trigonal BiGaInAg9 [P3m1] / AM05 / atomic volume 18.3 A^3/atom
tetragonal ordered Ta0.5Nb0.5Ru [P4/mmm], ε_biax = -2.4% in the (001) plane / GGA-PBE / atomic volume 15.8 A^3/atom
tetragonal GeIn2S2Te2 [I-4m2] / MACE-MPA-0 (machine-learned potential) / atomic volume 26.6 A^3/atom
rock salt ZnS [Fm-3m] / GGA-PBE / atomic volume 16.6 A^3/atom [lab value: ZnS (4-layer polytype, P63mc): volume = 19.81 Å³/atom (diffraction)]
rock salt LaP [Fm-3m] / GGA-PBEsol / atomic volume 26.8 A^3/atom [lab value: volume = 27.34 Å³/atom (diffraction)]
hexagonal TaMo2NbS8 [P-6m2] / GFN1-xTB (tight binding) (remark: doubtful: it relaxed to a cell whose proportions differ from the given one's by over 8%) / atomic volume 17.2 A^3/atom
half-Heusler BiPtLu [F-43m] / CHGNet 0.3.0 (machine-learned potential) / atomic volume 24.8 A^3/atom
rhombohedral Sn3HfS8 [R-3m], uniaxially strained by -1% along [1-100] / PET-OMat-S+D3(BJ) (machine-learned potential) / atomic volume 22.8 A^3/atom
Cd2STe [P3m1], P3m1 order with 38% unlike pairs / PET-MAD-S 1.6 (machine-learned potential) / atomic volume 30.0 A^3/atom
monoclinic Sn2GeSiO8 [Pm], ε_biax = -1.5% in the (001) plane / SevenNet-0+D3(BJ) (machine-learned potential) / atomic volume 10.4 A^3/atom
trigonal ordered Sc0.5Ga0.5N [P3m1] / GGA-PBE / atomic volume 13.2 A^3/atom
monoclinic LiPSe2 [Cc] / GGA-PBEsol / atomic volume 20.3 A^3/atom
wurtzite SiC, initial structure: wurtzite / r²SCAN / atomic volume 10.3 A^3/atom [lab value: volume = 10.34 Å³/atom (diffraction)]
L10 MnNi [P4/mmm], at 3 GPa / GGA-PBE (remark: doubtful: the run may have ended in a false, metastable or unconverged electronic or spin state) / atomic volume 11.4 A^3/atom [lab value: MnNi (P4/mmm) at ambient pressure: volume = 11.89 Å³/atom (diffraction)]
rhombohedral Ti4HfC2N3 [R3m] / PET-OMat-S (machine-learned potential) / atomic volume 10.3 A^3/atom
rhombohedral LuSbO3 [R-3] / GGA-PBEsol / atomic volume 14.5 A^3/atom
cubic Ir3Fe [Pm-3m] / PET-OMat-S (machine-learned potential) (remark: not the ground state) / atomic volume 13.9 A^3/atom
orthorhombic CSiO4 [Cmmm] / GGA-PBE / atomic volume 8.3 A^3/atom
monoclinic Pt3Ge [C2/m], under 3 GPa / GGA-PBE / atomic volume 15.5 A^3/atom
HfSn3O8 [R-3m] / MACE-MPA-0 (machine-learned potential) / atomic volume 11.0 A^3/atom
cubic Ca3SbN [Pm-3m], uniaxially strained by +2% along [110] / GGA-PBEsol / atomic volume 22.4 A^3/atom [lab value: unstrained Ca3SbN (Pm-3m): volume = 22.87 Å³/atom (diffraction)]
rhombohedral ordered ZnSe0.5Te0.5 [R3m] / MACE-MPA-0 (machine-learned potential) / atomic volume 26.7 A^3/atom
Ca2LiGe [F-43m] / MS2 / atomic volume 24.3 A^3/atom
orthorhombic TaMg2Sb3O12 [Cmm2] / MACE-MPA-0 (machine-learned potential) / atomic volume 11.6 A^3/atom
hexagonal Co6WTa [P-6m2], uniaxially strained by -2% along [0001] / PET-OMat-S (machine-learned potential) / atomic volume 11.6 A^3/atom
trigonal GaInPSb [P3m1] / GGA-PBEsol / atomic volume 26.9 A^3/atom
tetragonal Ti2CN [P4/mmm], ε_biax = +1% in the (100) plane / GFN1-xTB (tight binding) / atomic volume 9.6 A^3/atom
trigonal ZnCdSSe [P3m1], ε_biax = -1.5% in the (11-20) plane / GGA-PBE / atomic volume 24.6 A^3/atom
triclinic Na4TeO5 [P-1], ε_biax = +1.2% in the (001) plane / GGA-PBEsol / atomic volume 12.6 A^3/atom [lab value: unstrained Na4TeO5 (P-1): volume = 11.88 Å³/atom (diffraction)]
H2CdO2 [P-3m1], -2.4% biaxial strain in the (0001) plane / PET-OMAD-S+D3(BJ) (machine-learned potential) / atomic volume 9.2 A^3/atom [lab value: unstrained H2CdO2 (Cm): volume = 9.85 Å³/atom (diffraction)]
tetragonal VTi3O8 [P-4m2], uniaxially strained by -1.6% along [001] / PET-OMat-S (machine-learned potential) / atomic volume 11.6 A^3/atom
monoclinic Al3Sc2YN6 [C2/m], ε_biax = +1% in the (001) plane / GGA-PBEsol / atomic volume 10.6 A^3/atom